Computed values

triclinic RuSi4P4 in P1, #1, share: 13; PBE0 with 13% exact exchange; PBE0 bandgap (13% HF exchange) 2.17 eV [measured: band gap 1.9 eV (powder, diffuse reflectance)]